Computed values

Calculations on Nd$_3$GeTe$_2$ (space group Fddd, no. 70) with r²SCAN+rVV10 yield a volume of 30.7 Å³ per atom. With r2SCAN, we obtain for La$_2$Ir$_3$Pb$_5$ (space group Ibam, no. 72) a volume of 24.7 Å³ per atom. With PBEsol, we obtain for RbPt$_5$Ge$_2$ (space group P4/mmm, no. 123) a volume of 20.8 Å³ per atom. Calculations on ZrSb (space group P6$_3$/mmc, no. 194) with r2SCAN yield a volume of 25.0 Å³ per atom. With r²SCAN+rVV10, we obtain for Ga4S3 (space group Pnnm) a volume of 20.5 Å³ per atom. Calculations on Zn$_3$Al$_{24}$O$_{40}$ (space group Cm, no. 8) with r2SCAN yield a volume of 9.4 Å³ per atom. Calculations on B2 HfRh with r2SCAN yield a volume of 17.2 Å³ per atom. Experimentally, it has a volume of 16.80 Å³/atom (diffraction). Calculations on CrNbTe$_5$ (space group P2$_1$/m, no. 11) with r²SCAN+rVV10 yield a volume of 27.5 Å³ per atom. Calculations on VNi6Ge (space group P4/mmm) with r2SCAN yield a volume of 10.9 Å³ per atom. With HSE06, we obtain for Zn$_2$InPN$_4$ (space group Pc, no. 7) a volume of 11.6 Å³ per atom. Calculations on Mg2ZrIr3 (space group P-3m1) with r2SCAN yield a volume of 15.8 Å³ per atom. With HSE06, we obtain for MgBeSe$_2$ (space group I-42d, no. 122) a volume of 21.3 Å³ per atom. With HSE06+D3, we obtain for CuCd$_2$GaTe$_4$ (space group I-42m, no. 121) a volume of 29.7 Å³ per atom. With r2SCAN, we obtain for Cu$_2$SnSe$_2$S (space group Cc, no. 9) a volume of 22.1 Å³ per atom. With HSE06, we obtain for Na$_2$MgGeO$_4$ (space group Pc, no. 7) a volume of 13.4 Å³ per atom. Calculations on Lu$_{16}$Zr$_{15}$SiO$_{56}$ (space group Cm, no. 8) with r2SCAN yield a volume of 15.5 Å³ per atom. Calculations on Sc$_5$Se$_4$S (space group R-3m, no. 166) with r2SCAN yield a volume of 19.8 Å³ per atom. With r²SCAN+U+rVV10, we obtain for Cu3MgFe2O8 (space group R-3m) a volume of 10.1 Å³ per atom. Calculations on KAgZrS3 (space group P21/m) with r²SCAN+rVV10 yield a volume of 23.1 Å³ per atom. Calculations on stannite-type CuZn$_2$GaS$_4$ with r2SCAN yield a volume of 19.1 Å³ per atom. As measured, it has a volume of 19.03 Å³/atom (299 K, diffraction). Calculations on Nd3BiO6 (space group Ia-3) with r2SCAN yield a volume of 17.2 Å³ per atom. Calculations on double perovskite Ca$_2$InTaO$_6$ with r2SCAN yield a volume of 12.5 Å³ per atom. Calculations on ZnSiAsP (space group I2$_1$2$_1$2$_1$, no. 24) with r²SCAN+rVV10 yield a volume of 19.9 Å³ per atom. Calculations on Pd$_5$Si (space group C2/m, no. 12) with r2SCAN yield a volume of 14.6 Å³ per atom.